Computed values

Formula	Space group	Method	Bulk modulus in the Reuss approximation at room temperature calculated with the PBEsol functional [GPa]	experimental value
Tl3PbBi	I4mm	PBEsol, Reuss's bound at 300 K	33.8	-
NdRu2BeC	Cmcm	PBEsol, Reuss's bound at 300 K	170	-
LaY3	Pm-3m	PBEsol, Reuss's bound at 300 K	36.9	-
La3Po4	Cmmm	PBEsol, Reuss's bound at 300 K	33.8	-
La3AlO	Pm-3m	PBEsol, Reuss's bound at 300 K	71	-
CuSe	F-43m	PBEsol, Reuss's bound at 300 K	79	-
NdAlSi	I4_1md	PBEsol, Reuss's bound at 300 K	86	-
wurtzite BeO	-	PBEsol, Reuss's bound at 300 K	207	bulk modulus = 212 GPa (bromellite, wurtzite, assuming K' = 4)
ThPaC2	R-3m	PBEsol, Reuss's bound at 300 K	154.1	-
Hf5Si3N	P6_3/mcm	PBEsol, Reuss's bound at 300 K	168.3	-
ZrTi2	P6/mmm	PBEsol, Reuss's bound at 300 K	109	-
LaTh	Fd-3m	PBEsol, Reuss's bound at 300 K	40.2	-
Mg2Pd6B	Fm-3m	PBEsol, Reuss's bound at 300 K	150.8	-
rock-salt ZrC	Fm-3m	PBEsol, Reuss's bound at 300 K	229.8	bulk modulus = 223 GPa (cubic, polycrystal, 293 K)
Ho2O2(CN2)	P-3m1	PBEsol, Reuss's bound at 300 K	130	-
Li2BiSe2Br	R3m	PBEsol, Reuss's bound at 300 K	28	-
Tm3ScNi8Sn4	Pm-3m	PBEsol, Reuss's bound at 300 K	125.4	-
Tl2ThSnTe4	C2/m	PBEsol, Reuss's bound at 300 K	30	-
Hf3Zr3N	R3	PBEsol, Reuss's bound at 300 K	122	-
rocksalt YbSe	Fm-3m	PBEsol, Reuss's bound at 300 K	56.2	bulk modulus = 61 GPa (powder, high-pressure X-ray diffraction)
TiP2OS6	Fdd2	PBEsol, Reuss's bound at 300 K	5.0	-
TiTaH4	I4_1/amd	PBEsol, Reuss's bound at 300 K	161.8	-
tetragonal LaC2	-	PBEsol, Reuss's bound at 300 K	94	bulk modulus = 76.3 GPa (tetragonal CaC2-type, 300 K, synchrotron powder XRD in diamond anvil cell)
antiperovskite La3InN	-	PBEsol, Reuss's bound at 300 K	69.6	-
Ti2CN	R-3m	PBEsol, Reuss's bound at 300 K	274	-
KB6	Pm-3m	PBEsol, Reuss's bound at 300 K	132	-
Li2MgIn	Fm-3m	PBEsol, Reuss's bound at 300 K	28.4	-
Ti2CH	R-3m	PBEsol, Reuss's bound at 300 K	158	-
ZnGa3As4	P-43m	PBEsol, Reuss's bound at 300 K	65.5	-
RbHgAs	P6_3/mmc	PBEsol, Reuss's bound at 300 K	23	-
Yb2InPb2	Cmmm	PBEsol, Reuss's bound at 300 K	42.2	-
B1 YS	-	PBEsol, Reuss's bound at 300 K	99	bulk modulus = 96.95 GPa (single crystal, from ultrasonic single-crystal elastic constants)